We ran DFT-LDA on monoclinic TaScCl8 (P2, #3) and found that its calculated smallest direct gap is 2.067 eV.
When trigonal Zn5Mg3O8 (P3m1, #156) (ε_[1-100] = +2%, uniaxial) is calculated with GGA-PBE, the calculated smallest direct gap is 1.296 eV.
We ran DFT-LDA on rock-salt InN (Fm-3m) and found that its calculated smallest direct gap is 1.243 eV. Experiment gives InN (P63mc) a band gap of 0.7 eV (300 K, direct).
When orthorhombic perovskite ZrBaS3 is calculated with rVV10, the calculated smallest direct gap is 0.756 eV. Measurements on it find a band gap of 1.78 eV (powder, diffuse reflectance).
We ran PBE+D3 on Zn2SSe (R3m) (at 3 GPa) and found that its calculated smallest direct gap is 1.700 eV.
When ScCu2AlO4 (P-3m1) is calculated with GGA-PBEsol, the calculated smallest direct gap is 2.192 eV.
When CdCl2 (R-3m) (+3% biaxial strain in the (0001) plane) is calculated with PBE+D3(BJ), the calculated smallest direct gap is 3.270 eV. In experiments on unstrained CdCl2 (R-3m), the band gap is 6.4 eV (single crystal, near-normal-incidence reflectance).
We ran HSE06@PBE on orthorhombic Zn3Mg2O5 (Imm2, #44) ((010) plane strained biaxially by +3.6%) and found that its calculated smallest direct gap is 3.029 eV. As measured, Zn0.6Mg0.4O (alloy, wurtzite, P63mc) has an optical gap of 4.35 eV (film, 298 K, direct-gap plot, excitonic edge, barrier layer, optical transmittance).